Compound	Space group	System	Functional	Remark	Result	observed
MnBi2Te4	-	2D sheet, bilayer, 0° twist, Te atop Te	PBE+D3(BJ)	-	lattice parameter a 4.248 Å; mean nearest-neighbour (NN) spacing 2.961 Å; vertical height h between the lowest and highest atoms 25.42 Å; interlayer separation d (center to center) 14.58 Å	-
GaAlNAs	P3m1	-	DFT-PBEsol	-	lattice parameter a 3.565 Å; c lattice constant 5.990 Å; density 4.675 g cm⁻³; mean nearest-neighbour (NN) spacing 2.060 Å; mean interatomic distance between gallium and its 3 nearest neighbouring atoms 2.125 Å	-
Cr3Si-type V3Ni	-	-	DFT-PBEsol	-	lattice parameter a 4.621 Å; density 7.119 g cm⁻³; mean nearest-neighbour (NN) spacing 2.379 Å; mean interatomic distance between nickel and its 12 nearest neighbouring atoms 2.583 Å	a = 4.708 Å (A15)
monoclinic MgCd2ZnTe4	#8	-	DFT-PBE	-	lattice parameter a 15.19 Å; lattice parameter b 4.578 Å; c lattice constant 7.955 Å; density 5.027 g cm⁻³; mean nearest-neighbour (NN) spacing 2.762 Å; β (conventional cell) 99.93 degrees	-
Sc2SeTe2	-	2D sheet, bilayer, 0° twist, Te atop Te	PBE+D3(BJ)	-	lattice parameter a 4.004 Å; mean nearest-neighbour (NN) spacing 2.775 Å; vertical height h between the lowest and highest atoms 16.44 Å; interlayer separation d (center to center) 9.739 Å	-
In2TeSe	-	2D sheet, double layer, interlayer rotation 180°, Se at the In top site	PBE+D3(BJ)	-	lattice parameter a 4.159 Å; mean nearest-neighbour (NN) spacing 2.747 Å; vertical height h between the lowest and highest atoms 14.07 Å; interlayer separation d (center to center) 8.591 Å	-
heazlewoodite (nickel subsulphide)	-	-	DFT-PBEsol	-	lattice parameter a 5.637 Å; c lattice constant 7.002 Å; density 6.209 g cm⁻³; mean nearest-neighbour (NN) spacing 2.217 Å; mean interatomic distance between sulfur and its 6 nearest neighbouring atoms 2.234 Å	a = 5.746, c = 7.134 Å (heazelwoodite, rhombohedral), density 5.87 g/cm³ (hexagonal, 298 K)
AlVO4	P63mc	-	DFT-PBE	-	lattice parameter a 5.672 Å; c lattice constant 9.249 Å; density 1.829 g cm⁻³; mean nearest-neighbour (NN) spacing 1.720 Å; mean interatomic distance between vanadium and its 4 nearest neighbouring atoms 1.712 Å	-
cubic Li2AgBi	#216	-	DFT-r2SCAN	-	lattice parameter a 6.792 Å; density 7.012 g cm⁻³; mean nearest-neighbour (NN) spacing 2.941 Å; mean interatomic distance between bismuth and its 8 nearest neighbouring atoms 2.941 Å	a = 6.736 Å (diffraction)
half-Heusler MnCoSb	F-43m	-	DFT-PBE	-	lattice parameter a 5.828 Å; density 7.905 g cm⁻³; mean nearest-neighbour (NN) spacing 2.524 Å; mean interatomic distance between antimony and its 4 nearest neighbouring atoms 2.524 Å	a = 5.89 Å (C1)
bismuth(III) telluride (Bi2Te3)	-	2D sheet	PBE+D3(BJ)	-	lattice parameter a 4.339 Å; mean nearest-neighbour (NN) spacing 3.089 Å; vertical height h between the lowest and highest atoms 7.578 Å	-
cobalt diiodide (CoI2)	-	2D sheet	rev-vdW-DF2	-	lattice parameter a 3.828 Å; mean nearest-neighbour (NN) spacing 2.648 Å; vertical height h between the lowest and highest atoms 2.917 Å	-
MoSe2	-	sheet, two layers, turned 180°, Se over a hollow	PBE+D3(BJ)	-	lattice parameter a 3.284 Å; mean nearest-neighbour (NN) spacing 2.529 Å; vertical height h between the lowest and highest atoms 9.789 Å; interlayer separation d (center to center) 6.439 Å	-
Hf2N2IBr	-	2D sheet	PBE+D3(BJ)	-	lattice parameter a 3.640 Å; mean nearest-neighbour (NN) spacing 2.416 Å; vertical height h between the lowest and highest atoms 6.732 Å	-
orthorhombic Cu2NiSn	#63	-	DFT-PBE	-	lattice parameter a 5.412 Å; lattice parameter b 9.611 Å; c lattice constant 4.307 Å; density 9.028 g cm⁻³; mean nearest-neighbour (NN) spacing 2.590 Å; mean interatomic distance between nickel and its 12 nearest neighbouring atoms 2.697 Å	-
monoclinic lithium magnesium germanate (Li2MgGeO4)	#12	-	DFT-PBEsol	-	lattice parameter a 9.775 Å; lattice parameter b 2.907 Å; c lattice constant 5.061 Å; density 4.114 g cm⁻³; mean nearest-neighbour (NN) spacing 1.963 Å; β (conventional cell) 101.2 degrees	-
orthorhombic InGaSb2	#21	-	DFT-r2SCAN	-	lattice parameter a 3.161 Å; lattice parameter b 8.025 Å; c lattice constant 8.064 Å; density 6.949 g cm⁻³; mean nearest-neighbour (NN) spacing 2.904 Å; mean interatomic distance between indium and its 6 nearest neighbouring atoms 3.090 Å	-
Al2PbGeI2	-	2D sheet, bilayer, 0° twist, I atop I	PBE+D3(BJ)	-	lattice parameter a 3.994 Å; mean nearest-neighbour (NN) spacing 2.828 Å; vertical height h between the lowest and highest atoms 21.32 Å; interlayer separation d (center to center) 12.66 Å	-
carbon (C)	-	2D sheet, two stacked monolayers, same orientation, carbon over hollow sites	r²SCAN+rVV10	-	lattice parameter a 2.457 Å; mean nearest-neighbour (NN) spacing 1.419 Å; vertical height h between the lowest and highest atoms 3.373 Å; interlayer separation d (center to center) 3.373 Å	-
rutile VO2	P42/mnm	-	DFT-PBEsol	-	lattice parameter a 4.539 Å; c lattice constant 2.807 Å; density 4.763 g cm⁻³; mean nearest-neighbour (NN) spacing 1.907 Å; mean interatomic distance between vanadium and its 6 nearest neighbouring atoms 1.911 Å	a = 4.55, c = 2.86 Å (rutile, high-temperature phase, above 68 C), density 4.65 g/cm³ (C4 (rutile type))
MoSSe	-	2D sheet	PBE+D3(BJ)	-	lattice parameter a 3.215 Å; mean nearest-neighbour (NN) spacing 2.447 Å; vertical height h between the lowest and highest atoms 3.245 Å	-
indium(III) nitride (InN)	-	-	DFT-PBEsol	-	lattice parameter a 3.532 Å; c lattice constant 5.707 Å; density 6.941 g cm⁻³; mean nearest-neighbour (NN) spacing 2.153 Å; mean interatomic distance between indium and its 4 nearest neighbouring atoms 2.155 Å	a = 3.54, c = 5.705 Å (hexagonal), density 6.81 g/cm³ (298 K)
hafnium ditelluride (HfTe2)	-	2D sheet, 2L, parallel, top-layer Te over bottom-layer Hf	PBE+D3(BJ)	-	lattice parameter a 3.888 Å; mean nearest-neighbour (NN) spacing 2.876 Å; vertical height h between the lowest and highest atoms 10.45 Å; interlayer separation d (center to center) 6.846 Å	-
TiSe2	-	sheet, two layers, parallel, Se over Se	PBE+D3(BJ)	-	lattice parameter a 3.477 Å; mean nearest-neighbour (NN) spacing 2.544 Å; vertical height h between the lowest and highest atoms 9.689 Å; interlayer separation d (center to center) 6.552 Å	-
orthorhombic InAl3As4	#38	-	DFT-r2SCAN	-	lattice parameter a 4.088 Å; lattice parameter b 8.179 Å; c lattice constant 11.56 Å; density 4.258 g cm⁻³; mean nearest-neighbour (NN) spacing 2.475 Å; mean interatomic distance between arsenic and its 4 nearest neighbouring atoms 2.505 Å	-
PtSSe	-	2D sheet, two monolayers stacked with a 180° twist, selenium above selenium	PBE+D3(BJ)	-	lattice parameter a 3.628 Å; mean nearest-neighbour (NN) spacing 2.443 Å; vertical height h between the lowest and highest atoms 7.759 Å; interlayer separation d (center to center) 5.197 Å	-
indium monotelluride (InTe)	-	2D sheet, two stacked monolayers, same orientation, tellurium over hollow sites	PBE+D3(BJ)	-	lattice parameter a 4.312 Å; mean nearest-neighbour (NN) spacing 2.823 Å; vertical height h between the lowest and highest atoms 14.29 Å; interlayer separation d (center to center) 8.694 Å	-
Y2Te2Se	-	2D sheet, bilayer, 0° twist, Te atop Te	PBE+D3(BJ)	-	lattice parameter a 4.196 Å; mean nearest-neighbour (NN) spacing 2.959 Å; vertical height h between the lowest and highest atoms 17.59 Å; interlayer separation d (center to center) 10.65 Å	-
GeSb2Se4	-	2D sheet, double layer, interlayer rotation 180°, Se over a subsurface Se site	rev-vdW-DF2	-	lattice parameter a 3.997 Å; mean nearest-neighbour (NN) spacing 2.787 Å; vertical height h between the lowest and highest atoms 23.76 Å; interlayer separation d (center to center) 13.27 Å	-
cubic barium titanium oxide	-	-	DFT-PBEsol	-	lattice parameter a 3.984 Å; density 6.122 g cm⁻³; mean nearest-neighbour (NN) spacing 2.157 Å; mean interatomic distance between barium and its 12 nearest neighbouring atoms 2.817 Å	a = 4.012 Å (cubic perovskite, cubic phase, stable above 393 K), density 6.014 g/cm³ (cubic, X-ray density, powder XRD Rietveld)
tetragonal LaCoNiGe2	#123	m/n superlattice, m = 2, n = 2	DFT-PBE	doubtful	lattice parameter a 4.177 Å; c lattice constant 20.09 Å	-
hafnium diselenide (HfSe2)	-	2D sheet, untwisted bilayer, Se over a subsurface Se site of the other layer	PBE+D3(BJ)	-	lattice parameter a 3.726 Å; mean nearest-neighbour (NN) spacing 2.672 Å; vertical height h between the lowest and highest atoms 9.281 Å; interlayer separation d (center to center) 6.106 Å	-